DFT results

Calculations on the (110) surface plane of zinc-blende GaP (space group F4̄3m, #216) (3.9 Å thick film) with PET-OMAD-S (machine-learned potential) yield a surface energy per unit area of 0.73 J/m^2. Experimentally, it has a surface energy of 0.94 J/m² ((110) face, fracture energy, fracture experiments).

With GGA-PBEsol, we obtain for Al₂Ni (space group P3̄m1, #164) an E_f of -0.31 eV/atom.

Calculations on the (0001) surface plane of LiHg₃ (space group P6₃/mmc, #194) (7.1 Å thick film) with DFT-LDA yield a DOS within ~0.2 eV of EF of 0.401 states/eV per atom.

Calculations on the (100) surface plane of KLaC₂O₆ (space group Pmn2₁, #31) (10.2 Å thick film) with GGA-PBEsol yield an EA of 2.26 eV.

With GGA-PBE, we obtain for the (010) surface plane of α-PbO2-type SnO₂ (11.7 Å thick film) a theoretical Eg of 0.97 eV. As measured, SnO2 (Pbcn) has a band gap of 3.74 eV (film, optical transmission).

Calculations on the (001) surface plane of Al₂Cu (space group Immm, #71) (16.6 Å thick film) with r²SCAN+D3(BJ) yield a work function of 4.24 eV.

With PBE+D3, we obtain for ordered In₀.₅Ga₀.₅S (space group R3m, #160) a conduction-band effective mass of 0.16 m₀.

Calculations on FeCoNi₂B₄ (space group Pm, #6) with GGA-PBEsol (remark: doubtful: the average over energy may be far from the value at the Fermi level itself, and can even change the other way) yield a DOS within ~0.4 eV of EF of 0.391 states/eV per atom.

With GGA-PBEsol, we obtain for A15 Nb₃Ga a DOS within ~0.4 eV of EF of 1.281 states/eV per atom.

With r²SCAN, we obtain for TiTaC₂ (space group R3̄m, #166) a volume of 10.6 Å^3/atom.

Calculations on an atomically thin sheet of pyrochroite H₂MnO₂ (space group P3̄m1, #164) (thickness of 2 layers) with rev-vdW-DF2 (remark: not the ground state) yield a cleavage energy Ecl of 0.48 J/m^2.

With r²SCAN+D3(BJ), we obtain for a sheet of stibnite Sb2S3 (space group Pnma) (3 layers) an ionization potential (IP) of 5.60 eV.